Compound; Space group; Case; Functional; Remark; Result; lab value
Cu2CdHfSe2Te2; Fmm2; -0.5% biaxial strain in the (001) plane; r2SCAN; doubtful; "mean electronic relative permittivity 9.066; long-wavelength refractive index (mean over directions) 3.011"; -
SrGeAs2O8; C2/m; -; CHGNet 0.3.0 (machine-learned potential); -; volume 13.8 Å³/atom; -
molybdenum(IV) telluride; P-6m2; +3% biaxial strain parallel to (0001), zero out-of-plane strain; r2SCAN+rVV10; -; "energy relative to the unstrained cell 20.89 meV/atom; mean in-plane stress, positive in tension 3.840 GPa"; -
Ga4NAs2P; P3m1; -; PBEsol; -; volume 19.1 Å³/atom; -
niobium mononitride; R3m; -; CHGNet 0.3.0 (machine-learned potential); -; volume 11.0 Å³/atom; NbN (Fm-3m): volume = 10.52 Å³/atom (diffraction)
TiKF2Br2; P4/mmm; -; HSE06; -; largest spin moment on one atom 0.911 μB; -
IrCdRbBr4Cl2; C2; -; MACE-MPA-0+D3(BJ) (machine-learned potential); -; volume 32.4 Å³/atom; -
Ba2Mg2SeS3; Pmm2; -; r2SCAN; -; volume 26.3 Å³/atom; -